With DFT (r2SCAN), we obtain for tetragonal samarium copper silicide SmCu2Si2 (I4/mmm) (remark: 4f moments left out) a net moment of 0.0 μB per atom.
Calculations on orthorhombic rhodium monogermanide (Pnma) with DFT (r2SCAN) yield a shear modulus of 66 GPa and a Young's modulus of 175 GPa.
With a fit to the RPA's screening (on r2SCAN's bands), we obtain for trigonal strontium niobium oxide Sr5Nb4O15 (P-3c1) an inverse range of the screening of 1.39 Å⁻¹.
Calculations on orthorhombic yttrium palladium oxide Y3PdO (Pnma) with DFT (r2SCAN) yield a net moment of 0.0 μB per atom.
Calculations on the (10-11) surface of LaAuCd (P-62m) with DFT (r2SCAN) yield a surface energy of 1.0 J/m².
Calculations on cubic copper(I) tetracyanoborate (P-43m) with DFT (r2SCAN) yield a density of 1.90 g/cm³, an energy above competing phases of 493 meV/atom and a cohesive energy of 5.75 eV/atom. Measurements on CuBC4N4 (P-43m) find a density of 1.849 g/cm³ (from X-ray cell).
Calculations on rhombohedral barium hypomanganate (R-3m) with DFT (r2SCAN) yield a largest atomic moment of 1.44 μB, a magnetisation of 0.00 T and a lead of parallel spins over the best other order of -3 meV per magnetic atom.
With r2SCAN+U, we obtain for orthorhombic barium samarium cobalt oxide BaSm2CoO5 (Imm2) a volume of 15 Å³ per atom. In experiments on BaSm2CoO5 (Immm), the volume is 14.54 Å³/atom (diffraction).